We ran rVV10 on orthorhombic ScNbZr2Cl6 (Amm2) (pressure: 1.5 GPa) and found that its volume is 21.7 Å³/atom. When monoclinic B12GeC2 (Cm) (+2.4% axial strain along [001] at fixed cross-section) is calculated with rev-vdW-DF2 (remark: doubtful), the hole mass (harmonic mean over directions) is 0.679 m_e. When monoclinic ZrTi2VS8 (P2/m) is calculated with DFT-PBEsol, the volume is 18.4 Å³/atom. When Ru3Ir2Co (C2/m) (-1% biaxial strain in the (100) plane) is calculated with DFT-PBEsol, the longest distance from Co to its first shell of neighbours is 2.680 Å and the strain normal to the (100) plane is 0.591 %. We ran DFT (LDA) on orthorhombic Ge2SiN4 (Imma) and found that its mean electron mass is 0.38 m_e. When Na2InCrO4 (C2/m) (-1.5% biaxial strain in the (001) plane) is calculated with DFT-PBE, the lattice constant a is 10.85 Å, the lattice constant b is 3.104 Å, the lattice constant c is 5.529 Å, the density is 5.000 g/cm³, the mean distance to the nearest neighbour is 2.146 Å and the shortest distance from Cr to its first shell of neighbours is 2.054 Å. When hexagonal boron nitride ([11-20] axis strained uniaxially by +1.6%) is calculated with GW (G0W0 from PBE), the theoretical smallest direct gap is 5.047 eV. In the lab, BN (hexagonal (layered), P63/mmc) shows a smallest direct gap of 6.42 eV (film, 300 K, photocurrent excitation spectroscopy). We ran DFT-r2SCAN on trigonal InAlN2 (P3m1) ([0001] axis strained uniaxially by +0.75%) and found that its volume is 13.0 Å³/atom.